DFT results

* tetragonal In5P4Sb in I-4m2: LC-ωPBE computed band gap 5.47 eV
* tetragonal Ca2LiPO in P4/mmm: DFT-LDA computed band gap 0.34 eV
* NaSc2NbO6 in R3: G0W0+BSE binding energy of the lowest Q = 0 exciton 1.148 eV, optical gap (lowest bright exciton) 5.207 eV, n(589 nm) with excitonic effects 2.094
* tetragonal Al4Ir5RuMo2 in I4/mmm: DFT (PBEsol) shear sound speed (polycrystalline) 3.368 km s⁻¹, ΘD (elastic) 465.8 K
* rhombohedral Y2MgTe4 in R-3m: PET-MAD-S 1.6+D3(BJ) (machine-learned potential) bulk modulus K 29 GPa
* Cs2SeF4Cl2 in I4/m: DFT (PBEsol) hole effective mass mh* harmonically averaged over directions 3.403 m_0, second-order elastic constant C44 2.77 GPa, VRH Poisson's ratio 0.042, polycrystalline longitudinal sound velocity 1.590 km s⁻¹, shear sound speed (polycrystalline) 1.099 km s⁻¹
* TiCo2Ge in Fm-3m, +1% biaxial strain in the (110) plane: PET-OMat-S (machine-learned potential) lowest zone-center optical phonon frequency (negative if imaginary) 184.7 cm-1
* orthorhombic MgPd5 in Cmmm: r2SCAN meta-GGA lowest zone-center optical phonon frequency (negative if imaginary) 116.2 cm-1
* orthorhombic TiW2HfO8 in Imm2: DFT (PBEsol) atomic volume 11.3 Å3/atom
* tetragonal Fe2P in I4/mcm: SOGGA density of electronic states g(E) within roughly 0.2 eV on either side of the Fermi level 0.493 states/eV per atom, spin polarization ratio near the Fermi energy -11.41 %, maximum atom-resolved spin moment 1.430 μ_B [experiment: Fe2P (P-62m): ordered moment 1.7 μB (single crystal, for Fe, 77 K, polarized neutron diffraction at liquid-nitrogen temperature)]
* tetragonal HgLi2SiSe4 in I-42m: r2SCAN meta-GGA crystal density 4.829 g/cc, mean nearest-neighbour distance 2.394 Å, unit-cell parameter a 5.771 Å, c 11.53 Å, average Li-site bond length (4 nearest neighbors) 2.522 Å
* trigonal B4P3Sb in P3m1: DFT (PBEsol) formation energy from the elements -0.11 eV atom⁻¹
* hexagonal Al2Cu2ZrY in P-6m2: r2SCAN+SOC density of electronic states g(E) within roughly 0.2 eV on either side of the Fermi level 0.807 states/eV per atom
* tetragonal NbWTi2C4 in P4mm: HISS atomic volume 10.2 Å3/atom
* tetragonal Ti3Se2 in I4/mmm: BEEF-vdW second-order elastic constant C33 30.80 GPa, second-order elastic constant C44 12.30 GPa, VRH Poisson's ratio 0.208
* Cs3O4F in I4/mmm, on the lattice of Rb3O4F: HSEsol density of electronic states g(E) within roughly 0.2 eV on either side of the Fermi level 0.670 states/eV per atom